{"formula": "In2GaAlN4", "sg": "P3m1", "case": "-1% biaxial strain in the (0001) plane", "xc": "GFN1-xTB (tight binding)", "total energy per atom referenced to zero strain [meV per atom]": 1.396, "mean in-plane normal stress in the tension-positive convention [GPa]": -1.545}
{"formula": "tetragonal perovskite PbTiO3", "case": "-2.4% biaxial strain in the (110) plane", "experimental value": "unstrained PbTiO3 (P4mm): volume 12.62 Å³/atom (298 K, diffraction)", "xc": "PBE", "cell volume per atom [Å³ per atom]": 13.5}
{"formula": "Sc2F3Cl3", "sg": "P-6m2", "xc": "PBEsol", "cell volume per atom [Å³ per atom]": 15.3}
{"formula": "Cd2Pb2S3Se", "sg": "P3m1", "xc": "PBEsol", "hole effective mass mh* harmonically averaged over directions [m0]": 0.849}
{"formula": "RuTiS4", "sg": "Cmmm", "case": "at 7.5 GPa", "xc": "PBE", "cell volume per atom [Å³ per atom]": 17.6}
{"formula": "MnFePt6", "sg": "P4/mmm", "xc": "PBE", "DOS near EF (about ±0.2 eV) [states/eV per atom]": 0.835, "spin polarization near the Fermi level [%]": 2.70, "maximum local spin moment [μB]": 3.803}
{"formula": "dolomite-type SrB2SnO6", "case": "+1% biaxial strain in the (0001) plane", "xc": "HSE06@PBE", "theoretical direct gap Eg,dir [eV]": 5.782}
{"formula": "AlBN2", "sg": "P-6m2", "case": "at 8 GPa", "xc": "GW (G0W0@PBEsol)", "theoretical bandgap [eV]": 2.94}